First-principles data

Rb2LuScS4 [P-3m1] by optB88-vdW -> average volume per atom 25 Å3/atom
MnCoAl4 [P4/mmm] by r²SCAN -> average volume per atom 13 Å3/atom
SrAg2Se2 [P-3m1] by PET-OMAD-S (machine-learned potential) -> average volume per atom 24 Å3/atom
Ti2TaNbGe4As4 [I4mm] by PET-MAD-S 1.6 (machine-learned potential) -> average volume per atom 17 Å3/atom
Li2AlCoO4 [P2/m] by PET-OMat-S (machine-learned potential) -> average volume per atom 8 Å3/atom
Cd3S2Te [Imm2] by PBEsol -> average volume per atom 28 Å3/atom
BeHgMgSe3 [Imm2] by HSE06 -> average volume per atom 24 Å3/atom
InGaNAs [Pmn2_1] by HSEsol -> average volume per atom 18 Å3/atom
Rh2CuV [Fm-3m] by r²SCAN -> average volume per atom 13 Å3/atom
HfPt2Cu [I4/mmm] by SevenNet-0 (machine-learned potential) -> average volume per atom 16 Å3/atom
Pb3Si4Ge [Pm] by r²SCAN -> average volume per atom 27 Å3/atom
Mo3AlNi2 [P3m1] by PBEsol -> average volume per atom 14 Å3/atom
HfSc3Ir2 [Fmm2] by r²SCAN -> average volume per atom 20 Å3/atom
Rb2KAu3Bi2 [R-3m], at p = 3 GPa by HSE12s -> average volume per atom 31 Å3/atom
GeSi10C [P3m1] by r2SCAN+SOC -> average volume per atom 19 Å3/atom
Ruddlesden-Popper Ba2ZrO4 [I4/mmm], at 6 GPa by LDA -> average volume per atom 16 Å3/atom [measured: Ba2ZrO4 (I4/mmm) at ambient pressure: volume = 17.16 Å³/atom (diffraction)]
Al3BAs4 [R3m] by GFN1-xTB (tight binding) -> average volume per atom 20 Å3/atom
TiP2O6F2 [P-3] by HSE06+D3 -> average volume per atom 13 Å3/atom
BaSnF6 [R-3m], +2% uniaxial strain parallel to [11-20] by HSE06 -> average volume per atom 16 Å3/atom
Hf3Ti3Fe4Ni2 [I4/mmm] by HISS -> average volume per atom 14 Å3/atom
Ti3InN [Pm-3m] by HSE06 -> average volume per atom 14 Å3/atom
P4SeS [P-1] by r2SCAN+rVV10 -> average volume per atom 21 Å3/atom
ZnInGe3 [Cm] by r²SCAN -> average volume per atom 21 Å3/atom
ZrHfGa6 [P4/mmm] by LDA -> average volume per atom 16 Å3/atom
Ti2AlN [C2/m] by r²SCAN -> average volume per atom 13 Å3/atom
SrHfPdAs2 [I-4m2] by HISS -> average volume per atom 23 Å3/atom
SnC5Si2 [Amm2] by MACE-MPA-0 (machine-learned potential) -> average volume per atom 13 Å3/atom
HgBr3 [C2] by r²SCAN (remark: doubtful: it relaxed to a cell whose proportions differ from the given one's by over 8%) -> average volume per atom 35 Å3/atom
BeZnSe2 [Pmc2_1] by PBEsol -> average volume per atom 19 Å3/atom
HfNi2Si2 [I4/mmm] by PBEsol -> average volume per atom 13 Å3/atom
SrCu2SiS3Se [P1] by PBEsol -> average volume per atom 20 Å3/atom
Co2SbAsS2 [P21], +3% uniaxial strain along [001] by r²SCAN -> average volume per atom 16 Å3/atom